Simulation summary

Sn4Ge4SSe7 in Pm, No. 6 by r2SCAN+rVV10 => calculated largest eigenvalue gap in the neighborhood of the Fermi level 0.853 eV, calculated highest occupied to lowest unoccupied eigenvalue gap 0.853 eV
pyrite-type SnO2 in Pa-3, No. 205, germanium replacing tin (Ge_Sn), sublattice concentration 1/16 by mBJ => calculated largest eigenvalue gap in the neighborhood of the Fermi level 2.412 eV, calculated highest occupied to lowest unoccupied eigenvalue gap 2.412 eV; vs observed: undoped SnO2 (rutile, P42/mnm): band gap 3.5 eV
Ge7S2SeTe4 in Cm, No. 8 by HSE06 => calculated largest eigenvalue gap in the neighborhood of the Fermi level 0.687 eV, calculated highest occupied to lowest unoccupied eigenvalue gap 0.687 eV
MgPb3SnS5 in Cm, No. 8, neutral lead self-interstitial (Pb_i), 30-atom host supercell by GW (G0W0 from r2SCAN) => calculated largest eigenvalue gap in the neighborhood of the Fermi level 0.682 eV, calculated highest occupied to lowest unoccupied eigenvalue gap 0.682 eV
ordered In0.25Al0.75As in P-4m2, No. 115, germanium replacing arsenic (Ge_As) (site 1 of 5), x_Ge = 3.12% by HSE06 => calculated largest eigenvalue gap in the neighborhood of the Fermi level 0.977 eV, calculated highest occupied to lowest unoccupied eigenvalue gap 0.000 eV, highest spin moment of any atom 0.226 Bohr magnetons
BaMgBiH in P3m1, No. 156, neutral hydrogen vacancy (V_H), 32-atom host supercell by r2SCANh (remark: doubtful) => calculated largest eigenvalue gap in the neighborhood of the Fermi level 0.972 eV
Hf2N2O in I4/mmm, No. 139, selenium replacing nitrogen (Se_N), sublattice concentration 1/10 by TM => calculated largest eigenvalue gap in the neighborhood of the Fermi level 1.752 eV, calculated highest occupied to lowest unoccupied eigenvalue gap 0.000 eV
Ca2LaFeO6 in R-3, No. 148 by DD-RSH-CAM (remark: not the ground state) => calculated largest eigenvalue gap in the neighborhood of the Fermi level 1.771 eV, calculated highest occupied to lowest unoccupied eigenvalue gap 1.771 eV, highest spin moment of any atom 3.635 Bohr magnetons
NaZnSO4F in C2/c, No. 15, selenium replacing oxygen (Se_O) (site 2 of 2), sublattice concentration 1/16 by DD-RSH-CAM => calculated largest eigenvalue gap in the neighborhood of the Fermi level 6.984 eV, calculated highest occupied to lowest unoccupied eigenvalue gap 6.984 eV
Zn3S2Se in Cmc21, No. 36, indium replacing zinc (In_Zn) (site 3 of 3), x_In = 8.33% by HSE06 => calculated largest eigenvalue gap in the neighborhood of the Fermi level 2.231 eV, calculated highest occupied to lowest unoccupied eigenvalue gap 0.000 eV
Pb4SSeTe2 in P2/m, No. 10, neutral selenium-on-sulfur antisite (Se_S), 32-atom host supercell by GGA-PBEsol => calculated largest eigenvalue gap in the neighborhood of the Fermi level 0.370 eV, calculated highest occupied to lowest unoccupied eigenvalue gap 0.370 eV
cubic Y2O3, arsenic replacing oxygen (As_O), sublattice concentration 1/24 by BEEF-vdW (remark: doubtful) => calculated largest eigenvalue gap in the neighborhood of the Fermi level 1.531 eV; vs observed: undoped Y2O3 (Ia-3): band gap 5.6 eV (approximate value)
Pb7S5Se2 in C2/m, No. 12, tin replacing lead (Sn_Pb) (site 4 of 4), sublattice concentration 1/21 by HSE06 => calculated largest eigenvalue gap in the neighborhood of the Fermi level 0.800 eV, calculated highest occupied to lowest unoccupied eigenvalue gap 0.800 eV
AsSeCl in C2/m, No. 12, neutral selenium vacancy (V_Se), 36-atom host supercell by rVV10 => calculated largest eigenvalue gap in the neighborhood of the Fermi level 1.131 eV, calculated highest occupied to lowest unoccupied eigenvalue gap 1.131 eV
B5N3P2 in Imm2, No. 44 by HSE06 => calculated largest eigenvalue gap in the neighborhood of the Fermi level 0.766 eV, calculated highest occupied to lowest unoccupied eigenvalue gap 0.766 eV
Li9NS3 in Pm-3m, No. 221, neutral helium interstitial (He_i), 52-atom host supercell by B1WC => calculated largest eigenvalue gap in the neighborhood of the Fermi level 3.429 eV, calculated highest occupied to lowest unoccupied eigenvalue gap 3.429 eV
Ag2ZnSiS4 in Pmn21 by HSE06 => calculated largest eigenvalue gap in the neighborhood of the Fermi level 2.510 eV, calculated highest occupied to lowest unoccupied eigenvalue gap 2.510 eV; vs observed: Ag2ZnSiS4 (Pc): optical gap 3.28 eV (at an unstated temperature, by diffuse reflectance spectroscopy)
ordered Mg0.75Hg0.25Se in Pmn21, No. 31 by rSCAN => calculated largest eigenvalue gap in the neighborhood of the Fermi level 2.064 eV, calculated highest occupied to lowest unoccupied eigenvalue gap 2.064 eV
Cu2ZnO4 in I41/amd, No. 141 by GW (G0W0 from r2SCAN) (remark: not the ground state; doubtful) => calculated largest eigenvalue gap in the neighborhood of the Fermi level 1.356 eV, calculated highest occupied to lowest unoccupied eigenvalue gap 1.356 eV
CdZn2Se3 in I-4m2, No. 119, neutral zinc-on-cadmium antisite (Zn_Cd), 30-atom host supercell by HSE06 => calculated largest eigenvalue gap in the neighborhood of the Fermi level 1.938 eV, calculated highest occupied to lowest unoccupied eigenvalue gap 1.938 eV
Li2MgMnF6 in R3, No. 146, lead replacing lithium (Pb_Li) (site 1 of 2), sublattice concentration 1/8 by WC => calculated largest eigenvalue gap in the neighborhood of the Fermi level 1.397 eV, calculated highest occupied to lowest unoccupied eigenvalue gap 0.920 eV
Rh2O3(II)-type Fe2O3 in Pbcn, No. 60, selenium replacing oxygen (Se_O) (site 1 of 2), sublattice concentration 1/24 by HSE06 (remark: doubtful: the cells may be in different spin or electronic states, so their differences needn't come from the stated change) => calculated largest eigenvalue gap in the neighborhood of the Fermi level 1.254 eV, calculated highest occupied to lowest unoccupied eigenvalue gap 1.254 eV; vs observed: Fe2O3 (α): band gap 2.1 eV (approximate, n-type)
2H-SnS2 in P-3m1, No. 164 by PBEsol+SOC => calculated largest eigenvalue gap in the neighborhood of the Fermi level 1.353 eV, calculated highest occupied to lowest unoccupied eigenvalue gap 1.353 eV; vs observed: band gap 2.1 eV (n-type)
BaScCuSe3 in P21/m, No. 11, antimony replacing selenium (Sb_Se) (next to 1 Cu and 2 Sc), sublattice concentration 1/12 by HSE06 (remark: doubtful: a missing or small moment may come from starting with too little spin, or none) => calculated largest eigenvalue gap in the neighborhood of the Fermi level 1.084 eV, calculated highest occupied to lowest unoccupied eigenvalue gap 0.000 eV
sinoite (Si2N2O), antimony replacing oxygen (Sb_O), x_Sb = 25% by evGW0@r2SCAN => calculated largest eigenvalue gap in the neighborhood of the Fermi level 2.313 eV, calculated highest occupied to lowest unoccupied eigenvalue gap 2.087 eV
rh-In2O3, palladium replacing indium (Pd_In), sublattice concentration 1/12 by HSE06 => calculated largest eigenvalue gap in the neighborhood of the Fermi level 1.926 eV, calculated highest occupied to lowest unoccupied eigenvalue gap 0.000 eV, M_tot per cell 1 Bohr magnetons, highest spin moment of any atom 0.734 Bohr magnetons; vs observed: undoped In2O3 (rhombohedral (corundum-type), from the matched diffraction card and hexagonal indexing, R-3c): optical gap 3.08 eV (powder, UV-visible absorption)
Cd5Hg2ZnS8 in Cm by r2SCAN+D3(BJ) => calculated largest eigenvalue gap in the neighborhood of the Fermi level 1.163 eV, calculated highest occupied to lowest unoccupied eigenvalue gap 1.163 eV
SrCu2O4 in I41/a, No. 88 by HSE06 => calculated largest eigenvalue gap in the neighborhood of the Fermi level 2.338 eV, calculated highest occupied to lowest unoccupied eigenvalue gap 2.338 eV
Sr5As3H in P63/mcm, P substituting for As, 1 in 12 by DD-r2SCANH => calculated largest eigenvalue gap in the neighborhood of the Fermi level 1.518 eV, calculated highest occupied to lowest unoccupied eigenvalue gap 1.518 eV
sodalite-type Mg4P6N12S, antimony replacing magnesium (Sb_Mg), sublattice concentration 1/8 by HSE06 => calculated largest eigenvalue gap in the neighborhood of the Fermi level 1.957 eV, calculated highest occupied to lowest unoccupied eigenvalue gap 0.490 eV, M_tot per cell 1 Bohr magnetons, highest spin moment of any atom 0.519 Bohr magnetons
Cd5ZnS2Se4 in P31m, No. 157 by GW (G0W0 from r2SCAN) => calculated largest eigenvalue gap in the neighborhood of the Fermi level 1.665 eV, calculated highest occupied to lowest unoccupied eigenvalue gap 1.665 eV
Mg2CdZn4O7 in Cm, No. 8 by r²SCAN => calculated largest eigenvalue gap in the neighborhood of the Fermi level 1.514 eV, calculated highest occupied to lowest unoccupied eigenvalue gap 1.514 eV